First-principles data

We ran r2SCAN on cubic BaTiO3 [Pm-3m] (started as Pmmm) and found that its volume per atom is 13 Å³ per atom. Measurements on BaTiO3 (Pm-3m) find a volume of 12.87 Å³/atom (diffraction).
We ran r2SCAN on β-PbF2 and found that its volume per atom is 17 Å³ per atom. In the lab, it shows a volume of 17.38 Å³/atom (diffraction).
We ran PBE on Co [Im-3m] and found that its volume per atom is 11 Å³ per atom. Experiment gives Co (Fm-3m) a volume of 11.13 Å³/atom (291 K, diffraction).
When TlNaO [P4/nmm, tetragonal] is calculated with LDA, the volume per atom is 19 Å³ per atom.
When 3R-NbSe2 (-4.5% (0001) biaxial strain) is calculated with optB88-vdW, the volume per atom is 21 Å³ per atom. In the lab, unstrained NbSe2 (R3m) shows a volume of 21.62 Å³/atom (diffraction).
When cubic BaZrO3 [Pm-3m, cubic] is calculated with PBEsol, the volume per atom is 15 Å³ per atom. Experiment gives it a volume of 14.73 Å³/atom (diffraction).
When TiVFe2 [P4/mmm, tetragonal] (+3.6% [001] uniaxial strain) is calculated with PBEsol, the volume per atom is 12 Å³ per atom.
When Ru3HgC [Pm-3m, cubic] (-1% [110] uniaxial strain) is calculated with rev-vdW-DF2 (remark: doubtful), the volume per atom is 14 Å³ per atom.
We ran PBE on MnFe3 [Pmm2, orthorhombic] (-0.8% (010) biaxial strain) and found that its volume per atom is 10 Å³ per atom.
We ran PBEsol on Ga4Br7 [R-3m] (-0.75% biaxial strain in the (0001) plane) and found that its volume per atom is 30 Å³ per atom.
When Sr3TiMoO7 [I4mm, tetragonal] (+1% (100) biaxial strain) is calculated with PBE, the volume per atom is 14 Å³ per atom.
We ran CHGNet 0.3.0 (machine-learned potential) on Mg5Zn2O7 [R-3m, rhombohedral] and found that its volume per atom is 10 Å³ per atom.